PET-OMat-S (machine-learned potential) gives a neutral Al vacancy in MoAlB MAB phase [Cmcm] (30-atom cell, from the pure elements) an E$_{form}$ of 1.34 eV.

PET-OMat-S (machine-learned potential) gives barium on the thorium site in WThB$_{4}$ [Cmmm, #65] (substituted fraction x = 1/4) a substitution energy of 3.79 eV.

PBEsol gives the (001) lead chromate surface [P2$_{1}$/c] (3.5 Å film) (remark: doubtful) an average nearest-neighbor distance ⟨d$_{NN}$⟩ of 1.776 Å, a film thickness (nucleus to nucleus) of 3.053 Å and a minimum distance between any two atoms of 1.649 Å.

PBEsol gives the (001) orthorhombic palladium monosilicide surface (12.2 Å film) a density of states within about 0.2 eV of the Fermi energy of 0.400 states/eV per atom.

PET-OMAD-S+D3(BJ) (machine-learned potential) gives cesium triiodide [Pnma] a formation energy from the elements of -1.25 eV/atom. In experiments on it, the formation enthalpy is -361.9 kJ/mol (298.15 K, National Bureau of Standards evaluation of measurements).

PBEsol predicts that cesium lutetium sulfide (CsLuS$_{2}$) [R-3m] has a compression modulus of 47 GPa.

PET-OMat-S (machine-learned potential) gives the (001) face of potassium sodium telluride (KNaTe) [Pnma] (18.7 Å film) a surface energy per unit area of 0.26 J/m².

LDA gives the (100) face of indium gallium arsenide (InGa$_{4}$As$_{5}$) [Imm2] (8.3 Å film) a surface energy per unit area of 0.75 J/m².

SCAN gives the (11-20) face of scandium aluminum nitride (Sc$_{3}$AlN$_{4}$) [R-3m] (7.8 Å film) a computed band gap E$_{g}$ of 0.57 eV.

r2SCAN gives intermetallic AuSn$_{4}$ [C2/c] a density of states within about 0.4 eV of the Fermi energy of 0.384 states/eV per atom.

PET-OMAD-S+D3(BJ) (machine-learned potential) predicts that a nanosheet of CdI2-type hafnium disulphide (1 layer) has an energy of cleavage of 0.65 J/m².

r2SCAN predicts that the (100) surface of In4GaP5 [Imm2] (8.2 Å film) (remark: doubtful: it includes the strain energy of another functional's geometry) has a surface energy per unit area of 0.73 J/m².

PBE gives the (0001) alpha-quartz silicon dioxide surface [P3$_{2}$21] (5.5 Å film) an E$_{vac}$ − E$_{VBM}$ of 8.25 eV. Measurements on SiO2 (amorphous) find an ionisation energy of 9.4 eV.

PBE predicts that the (010) face of magnesium zinc oxide (MgZn$_{2}$O$_{3}$) [Imm2] (19.6 Å film) has an average nearest-neighbor distance ⟨d$_{NN}$⟩ of 1.968 Å, a film thickness (nucleus to nucleus) of 17.88 Å and a minimum distance between any two atoms of 1.872 Å.

LAK predicts that Al5PAs3Sb [R3m] has a computed band gap E$_{g}$ of 1.07 eV.

PBEsol predicts that Hf$_{2}$Ti$_{3}$CN$_{4}$ [R-3m] has a density of states within about 0.4 eV of the Fermi energy of 0.357 states/eV per atom.

PW91 gives the (010) Cd$_{2}$ZnS$_{2}$Se surface [Imm2] (4.1 Å film) a conduction band minimum below the vacuum level of 3.57 eV.

PBE+U predicts that 1T-Li$_{2}$MnO$_{2}$ has a magnetic moment of 1.00 μ_B/atom.

LDA gives the (001) surface of SnGeO4 [P21/c] (7.6 Å film) (remark: doubtful: it includes the strain energy of another functional's geometry) a surface energy per unit area of 1.87 J/m².

PBEsol predicts that a thin (001)-oriented layer of intermetallic Cu$_{3}$Al$_{2}$ (about 8 Å thick ({210} on the underlying cubic axes), with In for the outermost Al) has a density of states within about 0.2 eV of the Fermi energy of 0.424 states/eV per atom.

SevenNet-l3i5 (machine-learned potential) gives Al3InO6 [R3] an arithmetic mean of the Voigt and Reuss shear moduli of 105.5 GPa, a VRH Young's modulus of 269.5 GPa, a maximum phonon frequency at Γ (simulation cell) of 693.6 cm⁻¹, an E$_{mix}$ (ref. In$_{2}$O$_{3}$ and Al$_{2}$O$_{3}$, both R-3c) of 58.98 meV atom⁻¹, a ν$_{H}$ of 0.277 and an isotropic aggregate V$_{P}$ of 8.292 km/s.

PBEsol predicts that the (100) face of indium aluminum oxide (InAlO$_{3}$) [C2/m] (12.6 Å film) has an average nearest-neighbor distance ⟨d$_{NN}$⟩ of 1.849 Å, a film thickness (nucleus to nucleus) of 10.46 Å and a minimum distance between any two atoms of 1.753 Å.

PBE predicts that Ge substituting for P (next to 4 In) in InGaPAs [C222] (under -2.4% of biaxial strain in the (110) plane (on the ordered crystal's own axes), 12.5% Ge) has an a-axis lattice constant of 5.696 Å, a cell parameter along the b axis of 5.992 Å, a lattice parameter c of 11.46 Å, an average nearest-neighbor distance at the 4-coordinate dopant site of 2.586 Å and a relative change in volume per atom of 0.402 %.

PET-OMat-S (machine-learned potential) gives the (111) L12 TiZn$_{3}$ surface [Pm-3m] (8.9 Å film) a surface energy per unit area of 1.31 J/m².

PBEsol gives the $\mathrm{V_{Se}}^{0}$ defect in a sheet of niobium diselenide (36-atom cell, Se-rich) (remark: doubtful: it includes the strain energy of another functional's geometry) an E$_{form}$ of 2.00 eV.

PBE predicts that NiAs-type VP [P63/mmc] has a formation energy from the elements of -0.85 eV/atom. As measured, VP (P63/mmc) has a formation enthalpy of -255.2 kJ/mol (298 K).

r2SCAN+rVV10 predicts that the $\mathrm{V_{Nb}}^{0}$ defect (next to 1 C and 3 O) in Nb$_{2}$CO$_{2}$Se [P2$_{1}$] (24-atom cell, from the pure elements) (remark: doubtful: it includes the strain energy of another functional's geometry) has an E$_{form}$ of 5.06 eV.

WC gives a neutral Ge vacancy (9-fold site) in Ta5Ge3 [Fmmm] (32-atom cell) (remark: doubtful: the average over energy may be far from the value at the Fermi level itself, and can even change the other way) a density of states within about 0.4 eV of the Fermi energy of 0.370 states/eV per atom.

LDA predicts that Pt3S2Se4 [C2/m] has a density of states within about 0.4 eV of the Fermi energy of 0.184 states/eV per atom.

PBE gives fcc gold an a-axis lattice constant of 4.177 Å, a calculated density of 17.96 g/cm3, an average nearest-neighbor distance ⟨d$_{NN}$⟩ of 2.953 Å and an average distance from Au to its 12 nearest neighbors of 2.953 Å. Experimentally, it has a = 4.079 Å (298 K) and a density of 19.3 g/cm³ (fc cubic, 293 K).

PBEsol predicts that the $\mathrm{Mg_{Ag}}$ defect in lithium silver chloride (LiAgCl$_{2}$) [R3m] (14.3% Mg) has an a-axis lattice constant of 3.966 Å, a lattice parameter c of 19.90 Å, an average nearest-neighbor distance at the 4-coordinate dopant site of 2.360 Å and a relative change in volume per atom of -0.491 %.

LDA gives the (11-20) face of strontium platinum arsenide (SrPtAs) [P6$_{3}$/mmc] (6.3 Å film) a WF of 3.93 eV.